First-principles data

[r2SCAN] tetragonal WPtNi4Si6 [#99]: formation enthalpy = -0.35 eV/atom
[PBEsol] rhombohedral ScTlS2 [#166]: lowest zone-centre optic mode frequency (negative when imaginary) = 55.33 cm-1
[N12] monoclinic Ru4NiAl5 [#12]: formation enthalpy = -0.71 eV/atom
[MS0] trigonal ordered Cd0.125Mg0.875S0.75Se0.25 [#156]: m_h* (harmonic average over directions) = 0.695 m_e
[MS1] MgZn5 [P-62m], on the lattice of AuZn5: computed band-gap energy = 0.00 eV; vs measured: unstrained MgZn5 (phase not stated): band gap = 0 eV (metallic, no gap)
[PBEsol] hexagonal ScMnGe [#189]: magnetic moment per atom = 0.68 Bohr magnetons per atom
[r2SCAN] cubic palladium monotelluride [#225]: electronic DOS in a window of about ±0.2 eV centered on the Fermi energy = 0.574 states/eV per atom, average electron speed at the Fermi level = 9.984 10⁵ m/s, Voigt–Reuss–Hill shear modulus = 26.60 GPa, Hill Young's modulus E_H = 73.46 GPa, energy relative to the P63/mmc phase = 63.42 meV atom⁻¹, ν (Hill average) = 0.381
[PBEsol] rhombohedral CaLa2GeO6 [#148]: elastic stiffness constant C13 = 76.57 GPa, elastic stiffness constant C33 = 227.9 GPa, elastic stiffness constant C44 = 41.40 GPa, ν (Hill average) = 0.329, aggregate compressional wave velocity V_P = 5.690 km s⁻¹, transverse sound velocity v_t of the polycrystalline aggregate = 2.871 km s⁻¹
[AK13] Au2Al2SeS3 [C2]: electron effective mass = 0.42 m_e
[HSE06] cubic H8N2ClF [#216], pressure: 7.5 GPa (remark: doubtful): m_h* (harmonic average over directions) = 1.536 m_e
[PBEsol] GdNi4In [F-43m]: magnetic moment per atom = 1.16 Bohr magnetons per atom; vs measured: saturation moment per atom = 1.15 μB (powder, 2 K, SQUID magnetometry)
[PET-OMat-S (machine-learned potential)] hexagonal MnNbGaC [#187] (remark: without LO-TO splitting): highest phonon wavenumber at q = 0 (without LO–TO splitting) = 617 cm-1
[LDA] orthorhombic CoRhAs2 [#31] (remark: doubtful: it includes the strain energy of another functional's geometry): energy relative to the P21/m phase = 32.90 meV atom⁻¹
[SCAN] cubic ordered NiSi0.5Ge0.5 [#225], pressure: 12 GPa: mean atomic volume = 11.0 Å³/atom
[mBEEF] Pt3Te2 [R32]: electronic DOS in a window of about ±0.2 eV centered on the Fermi energy = 0.317 states/eV per atom
[PBEsol] CdNb2O6 [C2/m], -2.4% biaxial strain in the (001) plane: computed E_g (direct) = 3.403 eV
[rev-vdW-DF2] orthorhombic Mn2SnPb3 [#42], +1.2% (001) biaxial strain: computed band-gap energy = 0.00 eV
[HSE06] rhombohedral MgHf2C [#160]: electronic DOS in a window of about ±0.2 eV centered on the Fermi energy = 0.452 states/eV per atom, average electron speed at the Fermi level = 4.552 10⁵ m/s
[HSE06] monoclinic BaSrLaTaO6 [#8], +3% strain applied along the [001] axis: distance from La to its farthest first-shell neighbor = 2.424 Å, mean strain normal to the load axis = -0.935 %
[r2SCAN] β-zinc pyrovanadate (remark: doubtful): m_h* (harmonic average over directions) = 2.397 m_e
[PBEsol] tetragonal YCo2P2 [#139]: mean atomic volume = 13.4 Å³/atom
[r2SCAN] orthorhombic PbSnMgTe3 [#44], +3% (100) biaxial strain: mean atomic volume = 32.7 Å³/atom
[PBEsol] orthorhombic ordered Fr2PdSb0.25P0.75 [#44]: mean atomic volume = 36.3 Å³/atom
[HSE06+D3] monoclinic C4O2Te4 [#14]: theoretical density = 4.069 g/cm³, average nearest-neighbour interatomic distance = 1.586 Å, lattice parameter a = 4.496 Å, lattice parameter b = 13.03 Å, lattice parameter c = 8.251 Å, angle between the a and c axes of the conventional cell = 94.23 deg